DFT results

KNa₂Sb (Fm3̄m, #225) was studied in DFT-HSE06, where its formation energy equals -0.50 eV atom⁻¹.

Within DFT (LDA), Rb₂LiInF₆ (Fm3̄m, #225) is found to have a computed band gap of 5.39 eV.

Within DFT-r2SCAN, HfCuNiAl (P6₃mc, #186) is found to have an electronic DOS in a window of about ±0.2 eV centered on the Fermi energy of 0.526 states/eV per atom.

MgSc₂Pd₃ (P4/mmm, #123) (+2.4% uniaxial strain along [110]) was studied in DFT-HSE06, where its computed band gap equals 0.00 eV.

Within DFT-r2SCAN, Cs2Li2HfSe4 (C222) is found to have a direction-averaged optical dielectric constant of 3.738 and a direction-averaged n(0) of 1.933.

La₂VAsO₈ (I4̄m2, #119) was studied in DFT-PBEsol, where its direction-averaged lattice contribution to the thermal conductivity at 300 K equals 7.291 W/(m K), its in-plane (⊥ c) lattice thermal conductivity at 300 K equals 6.513 W/(m K), its lattice thermal conductivity κL along c at 300 K equals 8.846 W/(m K) and its orientation-averaged phonon thermal conductivity at 300 K for isotopically pure material equals 7.295 W/(m K).

Within PET-MAD-S 1.6+D3(BJ) (machine-learned potential), HgB₂C₈N₈ (P3̄m1, #164) (-3% biaxial strain in the (0001) plane) is found to have a mean atomic volume of 16.1 Å^3/atom.

Within DFT (LDA), Cs₂Sn₂Br₄ClI (Amm2, #38) is found to have a formation energy of -1.49 eV atom⁻¹.

In₂Ga₃Al₂P₇ (R3m, #160) was studied in HISS, where its computed band gap equals 2.07 eV.

hexagonal BN (+3.6% uniaxial strain along [1-100], other dimensions held) was studied in B3PW91, where its computed direct band gap equals 6.116 eV. When BN (hexagonal (layered), P63/mmc) is measured, the smallest direct gap is 6.42 eV (film, 300 K, photocurrent excitation spectroscopy).

Within DFT-PBEsol, cubic BaNbO₃ (at 10 GPa) is found to have an isotropic Poisson ratio (VRH) of 0.297, a longitudinal sound speed in the polycrystalline material of 7.267 km/s, a transverse sound velocity vt of the polycrystalline aggregate of 3.908 km/s and an elastic-constant Debye temperature TD of 553.4 K.

GaAlAsSb (P3m1, #156) (-3.6% biaxial strain in the (0001) plane) was studied in PBEsol on HSE06 bands + SOC (remark: doubtful), where its electron mobility averaged over all directions at 300 K equals 269.0 cm2/V·s, its 300 K electron mobility averaged within the strain plane equals 235.4 cm2/V·s, its out-of-plane electron mobility at 300 K under in-plane strain equals 336.4 cm2/V·s, its Tr(μh)/3 at T = 300 K equals 1502 cm2/V·s, its average hole mobility in the strained plane at 300 K equals 2108 cm2/V·s and its hole mobility μh normal to the plane of strain at 300 K equals 290.5 cm2/V·s.

Sc₂PbSnO₆ (R3̄, #148) was studied in PET-MAD-S 1.6 (machine-learned potential) (remark: without LO-TO splitting), where its ω_max(Γ) equals 692 cm-1.

KCd₂GaSe₄ (I4̄, #82) was studied in DFT-PBEsol (remark: doubtful), where its hole eff. mass (directional harmonic avg.) equals 2.810 m₀.

Within DFT-r2SCAN, stannite Cu₂ZnGeSe₄ (I4̄2m, #121) is found to have a unit-cell edge length a of 5.579 Å, a lattice constant c of 11.19 Å, a volumetric mass density of 5.541 g/cc, a mean distance to the closest neighbouring atom of 2.405 Å, a smallest first-neighbour distance of selenium of 2.392 Å and a distance from Se to its farthest first-shell neighbor of 2.477 Å. Experimentally, it has a = 5.606 Å (reported as stannite, Cu/Zn disorder likely, X-ray diffraction) and a density of 5.52 g/cm³ (stannite, X-ray).

MgIn₂SnO₆ (P3̄m1, #164) was studied in rVV10, where its formation energy equals -1.76 eV atom⁻¹.